At the r2SCAN meta-GGA level, Rh (space group P6_3/mmc) (biaxially strained by -2% in the (0001) plane) shows an average volume per atom of 13.4 Å3/atom. When unstrained Rh (Fm-3m) is measured, the volume is 13.75 Å³/atom (diffraction).
At the r²SCAN+rVV10 level, Re3Se4Te2 (space group P-3m1) shows an average volume per atom of 22.7 Å3/atom.
According to vdW-DF3-opt2, TiCrN (space group P4/nmm) has an average volume per atom of 10.3 Å3/atom.
According to DFT-LDA, NiAs-type MgS (space group P6_3/mmc) has an average volume per atom of 17.0 Å3/atom. As measured, MgS (Fm-3m) has a volume of 17.61 Å³/atom (diffraction).
According to PET-OMat-S (machine-learned potential), Au3Pd2In (space group P-6m2) has an average volume per atom of 17.8 Å3/atom.
At the HSEsol level, Tl2CaF4 (space group I4/mmm) shows an average volume per atom of 19.0 Å3/atom.
According to r²SCAN-L, LaCd2SnGe (space group I4mm) has an average volume per atom of 25.4 Å3/atom.
According to DFT-LDA, In2Ga3NAs4 (space group R3m) has an average volume per atom of 21.7 Å3/atom.
According to OFR2, BaMgAl2Ga (space group F222) has an average volume per atom of 24.1 Å3/atom.
At the DFT (PBEsol) level, SiGe (space group Imm2) (biaxially strained by -2.4% in the (001) plane) shows an average volume per atom of 21.8 Å3/atom.
According to HSE06 hybrid DFT, Hf2CSn MAX phase (space group P63/mmc) has an average volume per atom of 17.3 Å3/atom.
At the r²SCAN+D3(BJ)-ATM level, AgCd2AlTe4 (space group I-42m) shows an average volume per atom of 32.5 Å3/atom.
According to MACE-MPA-0+D3(BJ) (machine-learned potential), Sr2AlNbO6 (space group I4/m) (+2.4% uniaxial deformation along [110]) has an average volume per atom of 12.1 Å3/atom.
At the TM level, La2O (space group P4/mmm) shows an average volume per atom of 22.7 Å3/atom.
At the HSE06 hybrid DFT level, LaCoNiAs2 (space group I-4m2) (-2% uniaxial deformation along [001]) (remark: doubtful) shows an average volume per atom of 17.6 Å3/atom.
According to PET-OMAD-S+D3(BJ) (machine-learned potential), Sr3S2Te (space group P-3m1) has an average volume per atom of 28.2 Å3/atom.
At the DFT-LDA level, TiMoSi4 (space group P4/mmm) shows an average volume per atom of 13.3 Å3/atom.
According to HSE06 hybrid DFT, WC-type NbN (space group P-6m2) has an average volume per atom of 10.7 Å3/atom. In the lab, NbN (P-6m2) shows a volume of 10.44 Å³/atom (diffraction).
According to DFT (PBEsol), TlHBr (space group Immm) (remark: doubtful) has an average volume per atom of 30.8 Å3/atom.
According to DFT (PBEsol), Rb2KTcO4 (space group I-4) (at 2.5 GPa) has an average volume per atom of 18.4 Å3/atom.
According to PET-OMat-S (machine-learned potential), In3Ga3P4Sb2 (space group P3m1) has an average volume per atom of 26.6 Å3/atom.
At the PET-OMat-S (machine-learned potential) level, Nb3Ni (space group Pm-3n) shows an average volume per atom of 16.6 Å3/atom.
According to DFT (PBEsol), RuNi2Cu (space group P-6m2) (+0.5% biaxial strain in the (11-20) plane) has an average volume per atom of 11.6 Å3/atom.
At the MACE-MPA-0 (machine-learned potential) level, TiNb3C3 (space group R3m) shows an average volume per atom of 12.3 Å3/atom.
At the DFT (PBEsol) level, Cd2SnHgS2Te2 (space group Cm) shows an average volume per atom of 30.1 Å3/atom.
At the GFN1-xTB (tight binding) level, Al6As5Sb (space group P3m1) (+3% biaxial strain in the (0001) plane) shows an average volume per atom of 23.1 Å3/atom.
According to r²SCAN+SOC, Pt (space group Fm-3m) (+1% biaxial strain in the (110) plane) has an average volume per atom of 15.4 Å3/atom. When unstrained Pt (Fm-3m) is measured, the volume is 15.08 Å³/atom (diffraction).
According to r2SCAN meta-GGA, Ga7P2N3Sb2 (space group R3m) has an average volume per atom of 18.4 Å3/atom.
According to DFT (PBEsol), CoAlGe (space group P4/nmm) has an average volume per atom of 13.8 Å3/atom.
According to HSE06 hybrid DFT, Zn2STe (space group P-4m2) has an average volume per atom of 24.2 Å3/atom.
At the r2SCAN meta-GGA level, Sr2O5I (space group C2) shows an average volume per atom of 18.3 Å3/atom.
According to DFT-LDA, TaWMo2N4 (space group P-3m1) (pressurized to 12 GPa) has an average volume per atom of 9.6 Å3/atom.